According to PBEsol, Cs2KYCl6 in Fm-3m (on the lattice of Cs2KScCl6) (remark: without LO-TO splitting) has a top optical phonon of 310 cm⁻¹.
According to PBEsol, cubic AuAl in P213 (remark: without LO-TO splitting) has a top optical phonon of 271 cm⁻¹.
At the r2SCAN+D3(BJ) level, HfZrTiTeSe5 in P1 (remark: without LO-TO splitting) shows a top optical phonon of 256 cm⁻¹.
According to MACE-MPA-0 (machine-learned potential), hexagonal RbBeAs in P-6m2 (remark: without LO-TO splitting) has a top optical phonon of 489 cm⁻¹.
According to PBEsol, trigonal silver fulminate (AgNCO) in R-3 (at 12 GPa) (remark: without LO-TO splitting) has a top optical phonon of 2203 cm⁻¹.
According to PBEsol, tetragonal Sc4PdAg3 in P4/mmm (remark: without LO-TO splitting) has a top optical phonon of 240 cm⁻¹.
According to SevenNet-l3i5 (machine-learned potential), Al4N2PSb in Cm (remark: without LO-TO splitting) has a top optical phonon of 522 cm⁻¹.
At the PBEsol level, tetragonal TiCuAl3 in I4mm (remark: without LO-TO splitting) shows a top optical phonon of 314 cm⁻¹.
Measurements on CaSO4 (Cmcm) find a highest zone-centre phonon of 1160 cm⁻¹ (Raman). According to PBEsol, orthorhombic CaSO4 in Pmn21 (remark: without LO-TO splitting) has a top optical phonon of 1106 cm⁻¹.
At the r2SCAN+rVV10 level, monoclinic PdTeSe4 in C2/m (remark: without LO-TO splitting) shows a top optical phonon of 235 cm⁻¹.
At the HSEsol level, orthorhombic RhPt2Zn in Cmmm (biaxial ε∥ = -4.5%, (001) plane) (remark: without LO-TO splitting) shows a top optical phonon of 269 cm⁻¹.
At the HSE06 level, tetragonal LiCd2GaS4 in I-42m (remark: without LO-TO splitting) shows a top optical phonon of 341 cm⁻¹.